{"compound": "3C-SiC", "space_group": "F-43m", "system": "(110) surface, 15.4 Å film, hydrogen-capped", "method": "HSE06 hybrid DFT", "theoretical E_g (direct) [eV]": 2.628, "lab value": "bulk SiC (cubic, F-43m): smallest direct gap 6.0 eV (300 K)"}
{"compound": "(010) aluminium niobate surface", "space_group": "Pnc2", "system": "t_film = 11.5 Å", "method": "DFT-LDA", "remark": "doubtful: it includes the strain energy of another functional's geometry", "surface energy [J m⁻²]": 2.3}
{"compound": "Cu3Se2", "space_group": "Cm", "system": "neutral Cu vacancy (8-fold site), in the copper-rich limit, using a cell of 30 atoms", "method": "r2SCAN meta-GGA", "E_f [eV]": 0.2}
{"compound": "TiHfPb2O6", "space_group": "I4mm", "method": "PET-OMat-S (machine-learned potential)", "remark": "doubtful: the cell and its end members may not have kept one structure", "mixing enthalpy with respect to P4mm PbTiO3 and P4mm PbHfO3 [meV atom⁻¹]": 16.39}
{"compound": "Al4P3As", "space_group": "Amm2", "system": "substitutional Hg impurity at the Al site (next to 1 As and 3 P), 1 of 16 replaced", "method": "DFT-LDA", "remark": "doubtful", "net spin magnetisation per cell [μ_B]": 0.003, "maximum site-projected spin moment [μ_B]": 0.000}
{"compound": "InGaAl2O6", "space_group": "R3", "method": "DFT (PBEsol)", "mixing enthalpy with respect to R3c GaAlO3 and R3c InAlO3 [meV atom⁻¹]": 15.96}
{"compound": "Sn2HfSiO8", "space_group": "P-1", "method": "DFT (PBEsol)", "V/N [A^3/atom]": 10}
{"compound": "(001) MoTi2Si6 surface", "space_group": "C222", "system": "t_film = 6.5 Å", "method": "DFT (PBEsol)", "work function [eV]": 3.7}
{"compound": "(010) TaYSi2 surface", "space_group": "Pmc21", "system": "t_film = 15.9 Å", "method": "DFT (PBE)", "work function [eV]": 3.3}
{"compound": "SnSi2O6", "space_group": "C2", "system": "substitutional Al impurity at the Sn site, 1 of 4 replaced", "method": "DFT (PBE)", "lattice parameter a [Å]": 9.368, "cell parameter along the b axis [Å]": 4.973, "lattice constant c [Å]": 5.744, "avg. dopant–NN distance (4 neighbors) [Å]": 1.758, "relative change in volume per atom [%]": -0.138}
{"compound": "roquesite (copper indium sulfide)", "system": "(110) slab, t_film = 7.8 Å", "method": "HSE06 hybrid DFT", "electron affinity [eV]": 4.0, "lab value": "CuInS2 (chalcopyrite, I-42d): electron affinity 4.04 eV"}
{"compound": "2H delafossite copper(I) aluminate", "method": "MACE-MPA-0 (machine-learned potential)", "V/N [A^3/atom]": 10, "lab value": "volume 9.99 Å³/atom (diffraction)"}
{"compound": "TiHfSe4", "space_group": "C2/m", "system": "ultrathin sheet, 1-layer", "method": "PBE+D3(BJ)", "⟨d_NN⟩ [Å]": 2.589, "thickness excluding van der Waals radii [Å]": 3.195, "lattice parameter a [Å]": 3.612, "cell parameter along the b axis [Å]": 6.253}
{"compound": "Ag3Li", "space_group": "P63/mmc", "system": "substitutional Cu impurity at the Li site, x_Cu = 25%", "method": "DFT (PBEsol)", "remark": "doubtful", "near-Fermi-level density of states (DOS, window half-width ≈ 0.4 eV) [states/eV per atom]": 0.289}
{"compound": "Pb2Si3Ge5", "space_group": "Imm2", "method": "DFT (PBEsol)", "formation energy [eV atom⁻¹]": 0.2}
{"compound": "MoWSe2S2", "space_group": "P3m1", "method": "r2SCAN+D3(BJ)", "theoretical energy band gap [eV]": 1.0, "lab value": "MoWSe2S2 (alloy, P63/mmc): optical gap 1.74 eV (nanostructure, UV-Vis absorbance)"}